DFT results

PBEsol gives D022 TaAl3 a formation energy of -0.3 eV per atom. When TaAl3 (I4/mmm) is measured, the formation enthalpy is -26.1 kcal/mol (298 K). PBEsol predicts that BeSO4 (I-4) has a volume of 12 A^3/atom. Experiment gives it a volume of 11.59 Å³/atom (diffraction). SevenNet-0 (machine-learned potential) predicts that Cu2Au2O5 (P-3m1) (remark: doubtful: it includes the strain energy of another functional's geometry) has a formation energy of 0.0 eV per atom. PBE predicts that ordered Na0.5Li0.5TaO3 (R3) has a hole effective mass (harmonic mean over directions) of 2.597 m0, a Hill shear modulus of 71.63 GPa, a Young's modulus E in the Hill approximation of 175.6 GPa, an elastic modulus C11 of 204.5 GPa and an elastic modulus C12 of 41.05 GPa. r2SCAN+rVV10 gives FeMo2 (P-3m1) (P-3m1 order with 67% unlike pairs) a magnetic moment per atom of 0.8 Bohr magnetons per atom. PBEsol+D3(BJ) gives CuPt-ordered GaP0.5As0.5 (R3m) (+1.5% uniaxial deformation along [11-20]) an E_strain of 1.835 meV atom⁻¹ and a uniaxial normal stress (compression negative) of 1.819 GPa. LDA gives VPtS4 (P2/m) a calculated band-gap energy of 0.0 eV. LDA predicts that CuAsTe2 (P-4m2) (remark: doubtful: it includes the strain energy of another functional's geometry) has a formation energy of 0.1 eV per atom. PBE+D3(BJ) gives HfSSe (P3m1) ((0001) plane strained biaxially by +1%) a volume of 23 A^3/atom. PBEsol predicts that SnSi2Ge3 (I-4m2) ((001) in-plane biaxial strain of +1.5%, no out-of-plane cell relaxation) has an average nearest-neighbor distance of 2.476 Å, a shortest Si–neighbor distance in the first coordination shell of 2.447 Å and a maximum distance from Si to its first-shell neighbors of 2.456 Å. PBE gives CuPt-ordered InAs0.5Sb0.5 a volume of 33 A^3/atom. PBEsol gives Cd2HgS2Te (P3m1) an elastic modulus C44 of 12.60 GPa, a Poisson's ratio (Hill) of 0.372, a longitudinal acoustic velocity (polycrystalline average) of 3.424 km/s, a transverse wave speed cT in a polycrystalline solid of 1.545 km/s and an elastic-constant Debye temperature TD of 171.4 K. WC gives Li2TaSbO6 (R-3) a hole effective mass (harmonic mean over directions) of 2.048 m0. PBEsol predicts that Hf2TiC3 (P2/m) ((001) plane strained biaxially by -1.2%) has an a-axis length of 5.461 Å, a cell parameter along the b axis of 3.157 Å, a c-axis length of 7.871 Å, a mass per unit volume of 10.79 g/cm³, an average nearest-neighbor distance of 2.224 Å and a shortest C–neighbor distance in the first coordination shell of 2.204 Å. PBE gives Rb6GaAlO6 (Cm) (-3.6% biaxial strain in the (001) plane) a maximum distance from O to its first-shell neighbors of 1.967 Å and a perpendicular strain ε⊥ along the (001) normal of 4.470 %. GFN1-xTB (tight binding) predicts that Ge5Si7 (P3m1) has a volume of 23 A^3/atom. PBEsol gives SnGa2O4 (Ama2) an a-axis length of 8.441 Å, a cell parameter along the b axis of 9.487 Å, a c-axis length of 5.172 Å, a mass per unit volume of 5.166 g/cm³, an average nearest-neighbor distance of 1.884 Å and a shortest Sn–neighbor distance in the first coordination shell of 2.128 Å. PBEsol predicts that β-Si3N4 (P63/m) ((0001) in-plane biaxial strain of +1%, no out-of-plane cell relaxation) has a hole effective mass (harmonic mean over directions) of 1.051 m0, an E_strain of 3.703 meV atom⁻¹ and an average in-plane normal stress (+ tensile, − compressive) of 5.788 GPa. PET-OMat-S (machine-learned potential) predicts that SbO (Pm-3m) has a volume of 17 A^3/atom. r2SCAN gives B6P (R-3m) (at 6 GPa) a volume of 8 A^3/atom. PBEsol predicts that tetragonal PbTiO3 (P4mm) has a volume of 13 A^3/atom. In experiments on it, the volume is 12.67 Å³/atom (158 K, diffraction). AM05 gives L12 NbCo3 (Pm-3m) (-3% biaxial strain in the (001) plane) a lowest zone-centre optic mode frequency (negative when imaginary) of 193.6 cm-1. PBEsol predicts that MgO (P42/mnm) (cell parameters taken from ZnO) (remark: without LO-TO splitting) has a maximum zone-center phonon frequency (no LO-TO splitting) of 612 cm-1. In the lab, unstrained MgO (rocksalt, Fm-3m) shows a highest zone-centre phonon of 401 cm⁻¹ (powder, IR absorption). PBE+D3(BJ) gives body-centered cubic As a mass per unit volume of 6.847 g/cm³, an average nearest-neighbor distance of 2.869 Å, an a-axis length of 3.312 Å and a shortest interatomic distance involving As of 2.869 Å. Experimentally, As (grey, R-3m) has a density of 5.73 g/cm³ (293 K).